When a (010)-oriented surface of Na$_{2}$Zn$_{2}$O$_{3}$ (space group P2$_{1}$/c, No. 14) (Na-terminated, with Zn beneath, from the bulk band edges) is calculated with hybrid DFT (HSE06), the VBM depth below vacuum is 4.7 eV.
When a (101)-oriented surface of Rb$_{2}$Pt(CN)$_{4}$ (space group Imma, No. 74) (N-terminated, with Rb beneath, from the bulk band edges) is calculated with DFT (r2SCAN), the VBM depth below vacuum is 6.1 eV.
We ran DFT (r2SCAN) on a (001)-oriented surface of Cu$_{2}$ZnSiTe$_{2}$Se$_{2}$ (space group C2, No. 5) (terminated by half a plane of Zn, with Te beneath, from the bulk band edges) and found that its VBM depth below vacuum is 4.9 eV.
We ran r2SCAN+rVV10 on a (010)-oriented surface of orthorhombic inverse perovskite Sr$_{3}$SiO (terminated by half a plane of Sr, with O beneath, from the bulk band edges) and found that its VBM depth below vacuum is 2.0 eV.
When a (001)-oriented surface of Zr(SO$_{4}$)$_{2}$ (space group Pnma, No. 62) (terminated by half a plane of O, with O, SO$_{2}$, O, Zr, S, O, 2 O, 2 O, O, S, Zr, O, SO$_{2}$, O and 2 O beneath, from the bulk band edges) is calculated with DFT (r2SCAN), the VBM depth below vacuum is 8.7 eV.
When the (011) surface of MnMo2F12 (space group P-1) (ending in F over F and F, from the bulk band edges) is calculated with hybrid DFT (HSE06), the VBM depth below vacuum is 8.6 eV.
We ran hybrid DFT (HSE06) on a (111)-oriented surface of Ag$_{2}$CdSnSe$_{3}$S (space group Cm, No. 8) (Se-terminated, with Sn beneath, from the bulk band edges) and found that its VBM depth below vacuum is 5.9 eV.
When the (01-15) surface of Ba2La2CoTe2O12 (space group R-3) (ending in LaO2 over Ba, from the bulk band edges) is calculated with hybrid DFT (HSE06), the VBM depth below vacuum is 5.4 eV.
We ran hybrid DFT (HSE06) on a (21$\bar{3}$4)-oriented surface of Y$_{3}$ScO$_{6}$ (space group R$\bar{3}$, No. 148) (YO-terminated, with YO and O beneath, from the bulk band edges) and found that its VBM depth below vacuum is 6.2 eV.
When the (010) surface of Ag3SbS4 (space group Pmn21) (ending in 2 S over 2 Ag, from the bulk band edges) is calculated with hybrid DFT (HSE06), the VBM depth below vacuum is 6.2 eV.
As measured, LaF3 (P-3c1) has an ionisation energy of 11.7 eV (film, ultraviolet photoemission threshold). When a (010)-oriented surface of LaF$_{3}$ (space group Pmmn, No. 59) (terminated by half a plane of F, with LaF beneath, from the bulk band edges) is calculated with DFT (r2SCAN), the VBM depth below vacuum is 8.7 eV.
We ran hybrid DFT (HSE06) on the (11-1) surface of RbMnF4·H2O (space group C2/c) (ending in H over Rb, from the bulk band edges) and found that its VBM depth below vacuum is 6.5 eV.
When the (110) surface of rock-salt CsH (space group Fm-3m) (ending in CsH over CsH, from the bulk band edges) is calculated with hybrid DFT (HSE06), the VBM depth below vacuum is 3.8 eV.
When a (011)-oriented surface of ZrNF (space group P2$_{1}$/c, No. 14) (F-terminated, with ZrN$_{2}$ beneath, from the bulk band edges) is calculated with DFT (r2SCAN), the VBM depth below vacuum is 5.2 eV.
When the (110) surface of LiAlSi2O6 (space group C2/c) (ending in O over AlO, from the bulk band edges) is calculated with DFT (r2SCAN), the VBM depth below vacuum is 8.3 eV.
We ran DFT (r2SCAN) on a (010)-oriented surface of Rb$_{2}$Be$_{2}$Si$_{2}$O$_{7}$ (space group Pnn2, No. 34) (Rb$_{2}$O-terminated, with Si beneath, from the bulk band edges) and found that its VBM depth below vacuum is 4.7 eV.
When a (100)-oriented surface of Lu$_{2}$Ge$_{2}$O$_{7}$ (space group P4$_{1}$2$_{1}$2, No. 92) (O-terminated, with O, O and LuGeO beneath, from the bulk band edges) is calculated with DFT (r2SCAN), the VBM depth below vacuum is 8.7 eV.
We ran r2SCAN+U on the (0001) surface of AlCrF6 (space group R-3) (ending in half a plane of Cr over 3 F, from the bulk band edges) and found that its VBM depth below vacuum is 9.4 eV.
When a (01$\bar{1}$2)-oriented surface of Sr$_{4}$IrO$_{6}$ (space group R$\bar{3}$c, No. 167) (terminated by half a plane of Sr, with O beneath, from the bulk band edges) is calculated with DFT (r2SCAN) (remark: The ionisation energy lies outside the usual range, so it may be wrong), the VBM depth below vacuum is 1.1 eV.
When a (130)-oriented surface of ordered SnTe$_{0.2}$Se$_{0.8}$ (space group I4, No. 79) (Sn$_{5}$TeSe$_{4}$-terminated, with Sn$_{5}$TeSe$_{4}$ beneath, from the bulk band edges) is calculated with hybrid DFT (HSE06), the VBM depth below vacuum is 4.2 eV.
We ran DFT (r2SCAN) on a (110)-oriented surface of trirutile-type Bi$_{2}$MgO$_{6}$ (terminated by 3 O, with Bi$_{4}$Mg$_{2}$O$_{6}$ beneath, from the bulk band edges) and found that its VBM depth below vacuum is 7.9 eV.
We ran DFT (r2SCAN) on a (11$\bar{2}$0)-oriented surface of BiGaTeO$_{6}$ (space group P312, No. 149) (terminated by half a plane of O, with half a plane of O and O beneath, from the bulk band edges) and found that its VBM depth below vacuum is 6.7 eV.
We ran hybrid DFT (HSE06) on a (100)-oriented surface of ordered Ga$_{0.75}$Al$_{0.25}$Sb (space group P$\bar{4}$3m, No. 215) (terminated by half a plane of Ga, with 2 Sb beneath, from the bulk band edges) and found that its VBM depth below vacuum is 4.7 eV.
We ran r2SCAN+rVV10 on a (33$\bar{1}$)-oriented surface of Mg$_{3}$TeSe$_{2}$ (space group Cc, No. 9) (Mg-terminated, with Mg$_{2}$TeSe$_{2}$ beneath, from the bulk band edges) and found that its VBM depth below vacuum is 6.2 eV.
When a (001)-oriented surface of Na$_{2}$Cr$_{2}$O$_{7}$ (space group P$\bar{1}$, No. 2) (Na-terminated, with Na and 3 O beneath, from the bulk band edges) is calculated with hybrid DFT (HSE06), the VBM depth below vacuum is 7.8 eV.
When a (110)-oriented surface of cubic Mg$_{3}$P$_{2}$ (Mg$_{2}$P-terminated, with Mg$_{2}$P$_{2}$ beneath, from the bulk band edges) is calculated with DFT (r2SCAN), the VBM depth below vacuum is 5.1 eV.
We ran r2SCAN+rVV10 on a (103)-oriented surface of ordered Sb$_{2}$Se$_{1.5}$S$_{1.5}$ (space group P2$_{1}$/m, No. 11) (Se-terminated, with S (out of SbS$_{2}$), SbSe, 2 Sb, SbS (out of SbS$_{2}$) and Se beneath, from the bulk band edges) and found that its VBM depth below vacuum is 5.6 eV.
We ran hybrid DFT (HSE06) on a (103)-oriented surface of kesterite Cu$_{2}$BeSnSe$_{4}$ (Se-terminated, with Be beneath, from the bulk band edges) and found that its VBM depth below vacuum is 5.7 eV.
When the (001) surface of C7H3AgN2O6 (space group P21/c) (ending in O over Ag, from the bulk band edges) is calculated with r2SCAN+rVV10, the VBM depth below vacuum is 6.2 eV.
We ran hybrid DFT (HSE06) on the (11-20) surface of BaSrAs2 (space group P-62m) (ending in 2 Ba over Ba, from the bulk band edges) and found that its VBM depth below vacuum is 1.9 eV.
We ran DFT (r2SCAN) on the (010) surface of SnRuTe (space group P21/c) (ending in Sn over Te, from the bulk band edges) and found that its VBM depth below vacuum is 5.0 eV.
We ran DFT (r2SCAN) on a (10$\bar{1}$4)-oriented surface of ilmenite-type LiNbO$_{3}$ (O-terminated, with 2 O beneath, from the bulk band edges) and found that its VBM depth below vacuum is 7.9 eV.